Calculations on LiYNiSi (F-43m) with GGA-PBEsol (remark: without LO-TO splitting) yield a highest Γ-point phonon frequency of 403 cm⁻¹. Calculations on Li3CeBi2 (P-3m1) (+0.75% biaxial strain in the (10-10) plane) with GGA-PBEsol (remark: without LO-TO splitting) yield a highest Γ-point phonon frequency of 366 cm⁻¹. With GGA-PBEsol, we obtain for Au2Ga2Te3Se (C2) (-1.2% biaxial strain in the (001) plane) (remark: without LO-TO splitting) a highest Γ-point phonon frequency of 219 cm⁻¹. With PET-MAD-S 1.6 (machine-learned potential), we obtain for K2HgSnSe4 (I-42m) (-3% biaxial strain in the (001) plane) (remark: without LO-TO splitting) a highest Γ-point phonon frequency of 237 cm⁻¹. Calculations on Ti4Ta4SiGe3 (Amm2) (+2.4% biaxial strain in the (100) plane, other dimensions held) with r²SCAN (remark: without LO-TO splitting) yield a highest Γ-point phonon frequency of 334 cm⁻¹. With EAM (force field), we obtain for Au3Cu (Pm-3m) (+2% biaxial strain in the (110) plane, other dimensions held) (remark: without LO-TO splitting) a highest Γ-point phonon frequency of 153 cm⁻¹. Calculations on TiCu4Al (Cmmm) with EAM (force field) (remark: without LO-TO splitting) yield a highest Γ-point phonon frequency of 284 cm⁻¹. With HSE, we obtain for MnBeZn2O4 (I-42m) (remark: without LO-TO splitting) a highest Γ-point phonon frequency of 658 cm⁻¹. Calculations on marcasite ferrous disulfide (+0.75% biaxial strain in the (001) plane) with GGA-PBEsol (remark: without LO-TO splitting) yield a highest Γ-point phonon frequency of 471 cm⁻¹. Measurements on unstrained FeS2 (Pnnm) find a highest zone-centre phonon of 455 cm⁻¹ (Raman scattering). Calculations on CoAuBi3 (P21/m) (-1% biaxial strain in the (001) plane) with PET-OMat-S (machine-learned potential) (remark: without LO-TO splitting) yield a highest Γ-point phonon frequency of 208 cm⁻¹. With GGA-PBEsol, we obtain for AgYSSe (R3m) (on the lattice of NaYSSe) (remark: without LO-TO splitting) a highest Γ-point phonon frequency of 228 cm⁻¹. With GGA-PBEsol, we obtain for VCrIr3Ni3 (P-6m2) (remark: without LO-TO splitting) a highest Γ-point phonon frequency of 274 cm⁻¹. With PET-OMat-S (machine-learned potential), we obtain for TiMoSi2C4 (P3m1) (at 12 GPa) (remark: without LO-TO splitting) a highest Γ-point phonon frequency of 825 cm⁻¹. Calculations on magnesium germanium diphosphide (I-42d) (+1.5% shear strain between [100] and [001]) with MACE-MPA-0 (machine-learned potential) (remark: without LO-TO splitting) yield a highest Γ-point phonon frequency of 340 cm⁻¹. With r²SCAN, we obtain for Ag2CdGeTe2Se2 (C2) (remark: without LO-TO splitting) a highest Γ-point phonon frequency of 253 cm⁻¹. Calculations on tetragonal yttrium dicarbide (I4/mmm) (+1% biaxial strain in the (001) plane) with PET-OMat-S (machine-learned potential) (remark: without LO-TO splitting) yield a highest Γ-point phonon frequency of 1641 cm⁻¹.